Compound  Symmetry  Case  Theory  Remark  Result  experiment
cubic MgAg₂  Fd-3m  -  PBEsol  -  ΔHf -0.1 eV/atom  -
SnSe  -  isolated sheet, on the lattice of GeSe  PBEsol  -  average nearest-neighbour interatomic distance 2.722 Å; vertical distance between the top and bottom atoms 3.398 Å; average Sn-site bond length (3 nearest neighbors) 2.845 Å  -
monoclinic Sr₄BiNbO₈  C2/m  -  SevenNet-l3i5 (machine-learned potential)  -  V/N 17 Å³/atom  -
monoclinic Ni₄Si₃Ge  Pm  -3.6% biaxial strain in the (010) plane  LDA  -  electronic DOS in a window of about ±0.2 eV centered on the Fermi energy 0.251 states/eV per atom  -
CeRhCd2In3  P-4m2  -  PBEsol  -  magnetization M 0.1 μ_B/atom  -
trigonal ZnSiN₂  P3m1  +0.5% uniaxial strain along [0001]  PBE  -  E_strain 0.268 meV per atom; uniaxial stress σ (positive in tension) 1.587 GPa  -
monoclinic In₂GaSb₃  Cm  -  LAK  -  calculated VBM–CBM gap 0.3 eV  -
orthorhombic Fe₇P₆As  Cmc2₁  -  PBE  -  lattice parameter along the a axis 21.96 Å; unit-cell edge length b 5.832 Å; length of lattice vector c 5.173 Å  -
monoclinic GeSi₄C₅  Cm  +1.5% uniaxial strain along [010]  PET-OMAD-S (machine-learned potential)  -  E_strain 2.914 meV per atom; uniaxial stress σ (positive in tension) 5.871 GPa  -
Ca2EuAl3Si3  P63/mmc  -  PBE+U  -  V/N 23 Å³/atom  -
Ge2SiN4  Cc  -1.5% biaxial strain in the (100) plane  PET-MAD-S 1.6 (machine-learned potential)  -  V/N 10 Å³/atom  -
InSbTe₃  -  isolated sheet, +2% uniaxial strain along a shortest lattice vector  PBE  doubtful  ionisation energy 5.0 eV  -
monoclinic ZrTiN₂O  Cc  -2% biaxial strain in the (001) plane  LDA  -  hole effective mass (harmonic mean over directions) 1.620 m_0  -
monoclinic InPS₂Te₂  C2  -  PBE+D3(BJ)  -  calculated Eg^dir 0.374 eV  -
Sc2Ga2AlN5  R3m  on the lattice of Sc2In2AlN5  r2SCAN+rVV10  -  calculated Eg^dir 1.733 eV  -
cubic BaSnO₃  -  -  WC  -  calculated Eg^dir 0.829 eV  smallest direct gap 3.1 eV (cubic perovskite, single crystal, optical transmission)
monoclinic ZrTi₂NbN₄  P2/m  -  PBEsol  -  electronic DOS in a window of about ±0.2 eV centered on the Fermi energy 0.412 states/eV per atom  -
monoclinic ScCu₂InO₄  C2/m  +1.5% uniaxial strain along [001], other dimensions held  PBEsol  -  effective mass of electrons 0.51 m_0  -
orthorhombic SnGe  Imm2  -  SCAN  -  electronic DOS in a window of about ±0.2 eV centered on the Fermi energy 0.084 states/eV per atom  -
orthorhombic Ba₂CaTi₃O₉  Cmmm  -  LDA  -  calculated VBM–CBM gap 1.7 eV  -
cubic Sn₄C₃Ge  P-43m  -  PBE  -  V/N 19 Å³/atom  -
trigonal CdHgTe₂  P3m1  -  r2SCAN  doubtful  calculated VBM–CBM gap 0.2 eV  -
monoclinic In₃V₃As₈  Pm  -  PBEsol  -  ΔHf 0.1 eV/atom  -
LiBiO2  P4mm  -  r2SCAN+D4  doubtful; without LO-TO splitting  highest optical phonon frequency at Γ 498 cm-1  -